- Mo₂Se₃Te in P3m1, -0.8% (0001) biaxial strain: HSE06@PBE calculated band gap 1.1 eV [expt.: Mo2Se3Te (alloy, P63/mmc): optical gap 1.42 eV (1 layer, photoluminescence peak)]
- rhombohedral germanium monoselenide in R3m, +1% (0001) biaxial strain: rSCAN (remark: doubtful: it relaxed to a cell whose proportions differ from the given one's by over 8%) calculated band gap 0.7 eV [expt.: unstrained GeSe (Pnma): band gap 1.2 eV (optical)]
- MgZnO₂ in R-3m, biaxially strained by -4.5% in the (0001) plane, cell otherwise fixed: DFT-LDA calculated band gap 3.2 eV [expt.: Mg0.5Zn0.5O (alloy): band gap 4.5 eV (film)]
- CrVO4-type PVO₄ in Cmcm, uniaxial [100] strain of -2.4%: GGA-PBE (remark: not the ground state) calculated band gap 0.0 eV
- TaNbN₂ in P-6m2, P-6m2 chemical order, 62% hetero-pairs: rev-vdW-DF2 calculated band gap 0.0 eV
- PbGe₃S₂Se₂ in Imm2: HSE06@PBE calculated band gap 0.6 eV
- PbCdTe₂ in P3m1, under 1.5 GPa: GGA-PBE calculated band gap 0.5 eV
- In2Ga5As2Sb5 in Cm: GGA-PBE calculated band gap 0.0 eV
- Ga₂AlP₃ in P3m1: GW (G0W0@PBEsol) calculated band gap 2.1 eV
- Ni₂GeSi in Cm: GGA-PBEsol calculated band gap 0.0 eV
- NaLiNb2O6 in R32: GGA-PBEsol calculated band gap 2.3 eV
- CuSbTe2 in R3m, at 4 GPa: r2SCAN meta-GGA calculated band gap 0.0 eV
- GeSi₃ in P2/m, +0.8% (001) biaxial strain: GGA-PBEsol calculated band gap 0.2 eV
- In2NP in P3m1: HSEsol calculated band gap 0.0 eV
- SnMgSe₂ in P-6m2: rVV10 calculated band gap 0.0 eV
- tetragonal PbTiO3 in P4mm: HSE03 calculated band gap 2.6 eV
- 1T-hafnium diselenide in P-3m1, -0.5% (0001) biaxial strain: vdW-DF2 calculated band gap 0.8 eV [expt.: unstrained HfSe2 (CdI2-type layered hexagonal, P-3m1): band gap 1.22 eV (single crystal, 300 K, optical absorption)]
- rutile titania, +3% (001) biaxial strain: GW (G0W0@PBE) calculated band gap 3.3 eV [expt.: unstrained TiO2 (rutile, P42/mnm): band gap 3.0 eV]
- PdCu₃ in Pmmm, lattice parameters set to PdNi₃ values: GGA-PBE calculated band gap 0.0 eV [expt.: unstrained PdCu3 (Fm-3m): band gap 0 eV (a metal, no gap)]
- Ga2AlAs3 in Imm2, +2% uniaxial strain along [010]: r2SCAN meta-GGA calculated band gap 1.2 eV
- double perovskite Ba₂LuSbO₆: GGA-PBE calculated band gap 3.3 eV
- ScGa₃O₆ in Cm: r2SCAN meta-GGA calculated band gap 3.5 eV
- Co₅Pd₃ in C2/m, uniaxial [010] strain of -4.5%: vdW-DF-cx calculated band gap 0.0 eV
- GaAl₃O₆ in Cm, uniaxial [100] strain of +1%: GGA-PBE calculated band gap 3.6 eV [expt.: GaAl3O6 (alloy, R-3c): band gap 7.88 eV (film, XPS energy-loss onset)]